Simulation summary

Task: estimate the MACE-MPA-0 (machine-learned potential) result for Ni7Ag (Fm-3m, cubic) (constrained to the Pd7Ag lattice) (remark: without LO-TO splitting).
Answer: highest phonon wavenumber at q = 0 (without LO–TO splitting) 140 cm-1

Task: estimate the DFT (PBEsol) result for monoclinic H2CdO2 ((001)-plane biaxial strain: +3%) (remark: without LO-TO splitting).
Answer: highest phonon wavenumber at q = 0 (without LO–TO splitting) 3631 cm-1
When unstrained H2CdO2 (P-3m1) is measured, the highest zone-centre phonon is 3607 cm⁻¹ (powder, infrared absorption).

Task: estimate the SG4 result for SrNiSeO6 (P312) (at 2 GPa) (remark: without LO-TO splitting).
Answer: highest phonon wavenumber at q = 0 (without LO–TO splitting) 708 cm-1

Q: What does HSE06+D3(BJ) give for Ga2TeS (R3m, rhombohedral) (remark: without LO-TO splitting)?
A: The highest phonon wavenumber at q = 0 (without LO–TO splitting) is 322 cm-1.

Task: estimate the PET-OMat-S (machine-learned potential) result for MgScPt (I4mm) (on the lattice of MgScNi) (remark: without LO-TO splitting).
Answer: highest phonon wavenumber at q = 0 (without LO–TO splitting) 312 cm-1

Q: What does DFT (PBEsol) give for NaAgZnSnS4 (I-4, tetragonal) (remark: without LO-TO splitting)?
A: The highest phonon wavenumber at q = 0 (without LO–TO splitting) is 336 cm-1.

Q: What does DFT (PBEsol) give for MgPd5 (P-62m, hexagonal) (remark: without LO-TO splitting)?
A: The highest phonon wavenumber at q = 0 (without LO–TO splitting) is 267 cm-1.

Task: estimate the SevenNet-l3i5 (machine-learned potential) result for LaNaOTe (P4/nmm, tetragonal) (remark: without LO-TO splitting).
Answer: highest phonon wavenumber at q = 0 (without LO–TO splitting) 437 cm-1

Q: What does HSE06 hybrid DFT give for platinum digermanide (PtGe2) (Fm-3m, cubic) (remark: without LO-TO splitting)?
A: The highest phonon wavenumber at q = 0 (without LO–TO splitting) is 175 cm-1.

Q: What does HISS give for 2H-AuAlO2 (P63/mmc) (remark: without LO-TO splitting)?
A: The highest phonon wavenumber at q = 0 (without LO–TO splitting) is 847 cm-1.

Q: What does DFT (PBEsol) give for Li6PO5I (F-43m, cubic) (remark: without LO-TO splitting)?
A: The highest phonon wavenumber at q = 0 (without LO–TO splitting) is 997 cm-1.

Q: What does r2SCAN meta-GGA give for Lu5In (P4/mmm, tetragonal) (constrained to the Y5In lattice) (remark: without LO-TO splitting)?
A: The highest phonon wavenumber at q = 0 (without LO–TO splitting) is 106 cm-1.

Task: estimate the PET-OMat-S (machine-learned potential) result for CaNi3In2 (P6/mmm, hexagonal) (remark: without LO-TO splitting).
Answer: highest phonon wavenumber at q = 0 (without LO–TO splitting) 256 cm-1

Task: estimate the DFT (PBEsol) result for Al2HfZn3 (P4/mmm, tetragonal) (remark: without LO-TO splitting).
Answer: highest phonon wavenumber at q = 0 (without LO–TO splitting) 287 cm-1

Task: estimate the DFT-LDA result for manganese (Mn) (R-3m, rhombohedral) (remark: without LO-TO splitting).
Answer: highest phonon wavenumber at q = 0 (without LO–TO splitting) 302 cm-1

Q: What does HSE12s give for nickel germanide (NiGe) (P2_13, cubic) (constrained to the NiSi lattice) (remark: without LO-TO splitting)?
A: The highest phonon wavenumber at q = 0 (without LO–TO splitting) is 322 cm-1.

Q: What does HSEsol give for ZnAlSiN3 (P2_1, monoclinic) (remark: without LO-TO splitting)?
A: The highest phonon wavenumber at q = 0 (without LO–TO splitting) is 927 cm-1.

Task: estimate the PET-MAD-S 1.6 (machine-learned potential) result for Pt5Pd (Cmmm, orthorhombic) (sheared by +3% between the [001] and [100] axes) (remark: without LO-TO splitting).
Answer: highest phonon wavenumber at q = 0 (without LO–TO splitting) 192 cm-1

Q: What does DFT (PBEsol) give for GdMoN3 (Cmcm, orthorhombic) (remark: without LO-TO splitting)?
A: The highest phonon wavenumber at q = 0 (without LO–TO splitting) is 913 cm-1.

Task: estimate the r2SCAN meta-GGA result for γ-magnesium orthogermanate (ε_[001] = -3%, uniaxial) (remark: without LO-TO splitting).
Answer: highest phonon wavenumber at q = 0 (without LO–TO splitting) 783 cm-1
As measured, unstrained Mg2GeO4 (Fd-3m) has a highest zone-centre phonon of 777 cm⁻¹ (powder, Raman).

Task: estimate the HSE06 hybrid DFT result for niobium monoxide (NbO) (P-6m2, hexagonal) (remark: without LO-TO splitting).
Answer: highest phonon wavenumber at q = 0 (without LO–TO splitting) 402 cm-1

Task: estimate the PET-MAD-S 1.6 (machine-learned potential) result for TiSiTa2C4 (P2/m, monoclinic) (remark: without LO-TO splitting).
Answer: highest phonon wavenumber at q = 0 (without LO–TO splitting) 782 cm-1

Q: What does DFT (PBEsol) give for SrCaO2 (I4_1/amd, tetragonal) (ε_[110] = +3%, uniaxial) (remark: without LO-TO splitting)?
A: The highest phonon wavenumber at q = 0 (without LO–TO splitting) is 357 cm-1.

Task: estimate the MACE-MPA-0 (machine-learned potential) result for YGe2TaO8 (I-4m2, tetragonal) (remark: without LO-TO splitting).
Answer: highest phonon wavenumber at q = 0 (without LO–TO splitting) 847 cm-1

Task: estimate the DFT (PBEsol) result for LaLuCu2O2Te2 (P4mm, tetragonal) (remark: without LO-TO splitting).
Answer: highest phonon wavenumber at q = 0 (without LO–TO splitting) 454 cm-1

Q: What does PET-MAD-S 1.6 (machine-learned potential) give for Mg4HfAg (P4/mmm, tetragonal) (remark: without LO-TO splitting)?
A: The highest phonon wavenumber at q = 0 (without LO–TO splitting) is 250 cm-1.

Q: What does PET-OMAD-S (machine-learned potential) give for HT-TiPtGe (Pnma) (remark: without LO-TO splitting)?
A: The highest phonon wavenumber at q = 0 (without LO–TO splitting) is 296 cm-1.

Task: estimate the BEEF-vdW result for hafnium monosulfide (HfS) (I4_1md, tetragonal) ((001)-plane biaxial strain: -1%) (remark: without LO-TO splitting).
Answer: highest phonon wavenumber at q = 0 (without LO–TO splitting) 356 cm-1

Q: What does r2SCAN+D4 give for CsK3Cl4 (Cmmm, orthorhombic) (remark: without LO-TO splitting)?
A: The highest phonon wavenumber at q = 0 (without LO–TO splitting) is 163 cm-1.

Q: What does DFT (PBEsol) give for Sn2Ge2SSe3 (R3m, rhombohedral) (ε_[11-20] = +1.5%, uniaxial) (remark: doubtful: it relaxed to a cell whose proportions differ from the given one's by over 8%; without LO-TO splitting)?
A: The highest phonon wavenumber at q = 0 (without LO–TO splitting) is 216 cm-1.

Q: What does PET-OMAD-S (machine-learned potential) give for MgSnSe2 (R-3m) (remark: without LO-TO splitting)?
A: The highest phonon wavenumber at q = 0 (without LO–TO splitting) is 229 cm-1.

Q: What does PET-OMat-S (machine-learned potential) give for LiCdN (R3m) (remark: without LO-TO splitting)?
A: The highest phonon wavenumber at q = 0 (without LO–TO splitting) is 1826 cm-1.